With MACE-MPA-0 (machine-learned potential), we obtain for Bi2O2Te in I4/mmm an atomic volume of 21 Å3/atom.
With DFT-HSE06, we obtain for a $\mathrm{C_{N}}$ center (next to 4 Al) in trigonal WMoAl$_{2}$N$_{4}$ in P3m1 (1 in 16) (remark: doubtful: it includes the strain energy of another functional's geometry) a ΔE$_{sub}$ of 4.5 eV.
With PBEsol0, we obtain for rhombohedral Na$_{3}$MoO$_{3}$F$_{3}$ in R3 an atomic volume of 13 Å3/atom. Experiment gives it a volume of 13.31 Å³/atom (diffraction).
With DFT-PBEsol, we obtain for Y2PdSe in R-3m a N(E) within ~0.4 eV of E$_{F}$ of 0.645 states/eV per atom.
Calculations on orthorhombic NiMn$_{6}$Pd in Pmm2 with DFT-r2SCAN (remark: doubtful) yield a net magnetic moment μ of 1.1 μB/atom.
Calculations on the (100) surface of YGeS in I4/mmm (7.5 Å film) with HISS (remark: doubtful) yield a vacuum work function of 4.8 eV.
Calculations on a $\mathrm{Pd_{Au}}$ center (next to 11 Au and 1 Ti) in tetragonal TiAu$_{8}$ in I4/mmm (1 in 24) with DFT-PBEsol yield a ΔE$_{sub}$ of -0.4 eV.
With MACE-MPA-0 (machine-learned potential), we obtain for orthorhombic ZnSe in Cmc2$_{1}$ an elastic tensor component C$_{44}$ of 22.21 GPa, a ν$_{H}$ of 0.308, a polycrystalline P-wave velocity of 4.306 km/s, an isotropic aggregate V$_{S}$ of 2.269 km/s and an elastic Debye temperature θ$_{D}$ of 262.5 K. As measured, ZnSe (F-43m) has a Poisson's ratio of 0.28 (polycrystal, CVD), a longitudinal speed of sound of 4.58 km/s, a transverse speed of sound of 2.46 km/s and a Debye temperature of 271 K (calorimetric, extrapolated to 0 K).
With r²SCAN+SOC, we obtain for a neutral $\mathrm{S_{Rh}}$ center in rhombohedral RhBiS$_{2}$ in R-3m (28-atom cell) a N(E) within ~0.4 eV of E$_{F}$ of 0.239 states/eV per atom.
With SevenNet-l3i5 (machine-learned potential), we obtain for a (010)-oriented surface of monoclinic FeCo$_{6}$Ga$_{3}$ in P2$_{1}$/m (8.0 Å film) a surface energy per unit area of 1.6 J m-2.
Calculations on a (110)-oriented surface of tetragonal Hf$_{3}$ZrC$_{4}$ in P4/mmm (9.2 Å film) with DFT-r2SCAN yield a vacuum work function of 4.0 eV.
With DFT-HSE06, we obtain for the (11-20) surface of CsSrBiBr6 in P312 (3.8 Å film) a calculated E$_{g}$ (direct) of 3.518 eV.
Calculations on Cu4TiGeSe6 in Cm with DFT-r2SCAN yield an avg. distance from Ge to its 4 NNs of 2.414 angstrom and an avg. distance from Ti to its 4 NNs of 2.436 angstrom.
Calculations on a (001)-oriented surface of orthorhombic MgZnS$_{2}$ in Pnma (13.7 Å film) with DFT-HSE06 yield an E$_{vac}$ − E$_{CBM}$ of 3.1 eV.
With optB88-vdW, we obtain for a (100)-oriented surface of tetragonal HfTi$_{2}$Al$_{2}$ in P4/mbm (3.7 Å film) a N(E) within ~0.2 eV of E$_{F}$ of 1.350 states/eV per atom.
With DFT-PBEsol, we obtain for a (100) film of CaPd2InGa (about 9 Å thick (on the ordered crystal's own axes), with Si for the outermost Ga) a N(E) within ~0.2 eV of E$_{F}$ of 0.506 states/eV per atom.